Crystal  Space group  Case  Method  Volume [Å³/atom]  lab value
cubic AuNbF6  Fm-3m  -  DFT (r2SCAN)  21.1  -
cubic Nb3Rh  Pm-3n  uniaxial [110] strain of -0.5%  optPBE-vdW  17.3  unstrained Nb3Rh (Pm-3n): volume = 16.73 Å³/atom (diffraction)
orthorhombic K3AgO2  Ibam  -  SevenNet-l3i5 (machine-learned potential)  21.5  K3AgO2 (P212121): volume = 21.24 Å³/atom (diffraction)
monoclinic LaY2F3At6  Cm  -  BEEF-vdW  33.8  -
orthorhombic ZnV2O6  Amm2  at 2 GPa  DFT (LDA)  14.0  ZnV2O6 (C2) at ambient pressure: volume = 11.07 Å³/atom (diffraction)
tetragonal ScZr4  I4/m  -  DFT-PBEsol  22.3  -
KHF  C2/m  -  DFT (r2SCAN)  17.7  -
Al3B2As5  R3m  -2.4% biaxial strain in the (10-10) plane  DFT-PBEsol  18.4  -
rhombohedral Mg2Pd3Sn2  R3m  -  DFT (r2SCAN)  18.4  -
tetragonal NaCd2GaO4  I-42m  -  DFT-PBEsol  14.5  -
monoclinic GaBiS2  P2/c  -  OFR2  22.2  -
tetragonal TiGaN2  P4/mmm  -  DFT (r2SCAN)  9.7  -
orthorhombic KAuS  Cmcm  -  DFT (r2SCAN)  27.5  volume = 26.89 Å³/atom (diffraction)
chalcopyrite AgTlSe2  I-42d  -1.5% biaxial strain parallel to (100)  hybrid DFT (HSE06)  29.0  unstrained AgTlSe2 (P-31m): volume = 28.01 Å³/atom (diffraction)
tetragonal La2AuCu  P4/mmm  -  GAM  27.5  -
rutile VO2  P42/mnm  -  DFT (r2SCAN)  9.7  volume = 9.77 Å³/atom (diffraction)
triclinic RbCdSbBr3Cl3  P1  -  OFR2  33.1  -
HfPtSSe3  P3m1  -  rVV10  23.6  -
monoclinic GaAl3PAs3  Cm  -1% biaxial strain parallel to (010)  PET-OMAD-S (machine-learned potential)  21.9  -
cubic SnO2  Pa-3  -  DFT (r2SCAN)  11.1  SnO2 (P42/mnm): volume = 11.91 Å³/atom (diffraction)
tetragonal CsRb3Se2  P-4m2  -  HSEsol  43.4  -
ZrNbSn2Sb2  P4mm  -  hybrid DFT (HSE06)  22.6  -
tetragonal TaGe  I4_1/amd  -  DFT-PBEsol  16.3  -
tetragonal LaAu2Zn2B  P4/mmm  -  DFT-PBEsol  17.7  -